6H-perovskite Ba3Ir2CoO9: calculated and measured properties

Lattice constant c
- calculated, PBE+U: 14.25 Å
- expt.: 14.295 Å (6-layer polytype, 295 K, synchrotron powder XRD)

Lattice constant a
- calculated, PBE+U: 5.788 Å
- expt.: 5.764 Å (6-layer polytype, 295 K, synchrotron powder XRD)